{"compound": "R8 Si", "system": "ε = +1% along [0001], all other strain components zero", "method": "DFT (PBE)", "lowest optical phonon at the zone centre (negative if imaginary) [cm⁻¹]": 131.0}
{"compound": "19H-SiC", "system": "+1.5% axial strain in the [0001] direction", "method": "MACE-MPA-0 (machine-learned potential)", "volume [Å³ per atom]": 10.7, "experiment": "unstrained SiC (P3m1): volume 10.34 Å³/atom (diffraction)"}
{"compound": "In2SeS", "system": "sheet", "method": "HSE06@PBE", "theoretical band gap [eV]": 2.56}
{"compound": "Zr2Al3C4", "space_group": "P63/mmc", "method": "DFT (PBEsol)", "formation energy [eV per atom]": -0.53}
{"compound": "Na3Zr3In2C2", "space_group": "P-4m2", "method": "DFT (r2SCAN)", "density of states within about 0.2 eV of the Fermi level [states/eV per atom]": 0.520}
{"compound": "spinel MnRh2O4", "method": "DFT (PBE)", "volume [Å³ per atom]": 11.6}
{"compound": "Hf2W3N5", "space_group": "P-6m2", "method": "DFT-LDA", "density of states within about 0.2 eV of the Fermi level [states/eV per atom]": 0.425}
{"compound": "Re4Se3Te5", "space_group": "Pm", "method": "r2SCAN+D3(BJ)", "formation energy [eV per atom]": -0.08}